Task: estimate the HSE06 result for AgSbS2 (Cm).
Answer: calculated electronic band gap 0.85 eV
As measured, AgSbS2 (phase not stated) has a band gap of 1.72 eV.

Q: What does HSE06 give for MgSb2Te2Se2 (R-3m)?
A: The calculated electronic band gap is 0.76 eV.

Q: What does r²SCAN give for V15F32 (P-1)?
A: The calculated electronic band gap is 0.00 eV.

Q: What does HSE06 give for Cu<sub>2</sub>BeSnTe<sub>4</sub> (I-4)?
A: The calculated electronic band gap is 0.76 eV.

Task: estimate the HSE06 result for PtSe (P4<sub>2</sub>/m).
Answer: calculated electronic band gap 0.96 eV

Q: What does HSE06 give for Cs<sub>6</sub>Rb<sub>2</sub>HfSnO<sub>8</sub> (Pc)?
A: The calculated electronic band gap is 3.99 eV.

Q: What does HSE06 give for RbK₇Ta₈O₂₄ (Pm3̄m)?
A: The calculated electronic band gap is 3.64 eV.

Task: estimate the DD-r²SCANH result for clinopyroxene-type lithium metavanadate.
Answer: calculated electronic band gap 5.84 eV
Measurements on LiVO3 (C2/c) find a band gap of 3.1 eV (powder, 295 K, diffuse reflectance).

Task: estimate the HSE06 result for CdIn<sub>2</sub>Cl<sub>6</sub> (R3).
Answer: calculated electronic band gap 1.67 eV

Q: What does HSE06 give for Sn2TeSe (P21/m)?
A: The calculated electronic band gap is 0.96 eV.

Task: estimate the HSE06 result for cubic BAs (F-43m).
Answer: calculated electronic band gap 1.82 eV
When it is measured, the band gap is 1.82 eV (zincblende).

Q: What does r²SCAN give for Ga<sub>2</sub>TaNb<sub>3</sub>O<sub>12</sub> (Cm)?
A: The calculated electronic band gap is 0.79 eV.

Task: estimate the r²SCAN result for Na<sub>4</sub>SrPd (Cmcm).
Answer: calculated electronic band gap 0.00 eV

Q: What does r²SCAN give for BaGe2P2 (P42mc)?
A: The calculated electronic band gap is 0.87 eV.

Task: estimate the DD-RSH-CAM with spin-orbit coupling result for AlHSe (P4<sub>2</sub>/mmc).
Answer: calculated electronic band gap 2.43 eV

Q: What does r²SCAN+rVV10 give for K<sub>2</sub>In<sub>2</sub>BiAs (P4/nmm)?
A: The calculated electronic band gap is 0.00 eV.

Task: estimate the HSE06 result for Cs2TeI6 (Fm-3m).
Answer: calculated electronic band gap 1.77 eV
When it is measured, the optical gap is 1.52 eV (optical).

Q: What does HSE06 give for Lu<sub>2</sub>PtTe<sub>2</sub> (R-3m)?
A: The calculated electronic band gap is 0.00 eV.

Task: estimate the HSE06 with spin-orbit coupling result for Tl<sub>2</sub>Pb<sub>2</sub>O<sub>3</sub> (C2/c).
Answer: calculated electronic band gap 1.90 eV

Task: estimate the HSE06 result for LuBiO<sub>3</sub> (R-3).
Answer: calculated electronic band gap 3.91 eV

Task: estimate the DD-r²SCANH with spin-orbit coupling result for KAg<sub>2</sub>SbS<sub>4</sub> (I-42m).
Answer: calculated electronic band gap 1.81 eV

Q: What does r²SCAN give for Ga<sub>2</sub>BiSb<sub>2</sub> (P3m1)?
A: The calculated electronic band gap is 0.00 eV.

Task: estimate the r²SCAN result for CuInS2 (Pmc21).
Answer: calculated electronic band gap 0.36 eV
In the lab, CuInS2 (chalcopyrite, I-42d) shows a band gap of 1.5 eV.

Q: What does r²SCAN give for TiNb<sub>2</sub>Mo (F-43m)?
A: The calculated electronic band gap is 0.00 eV.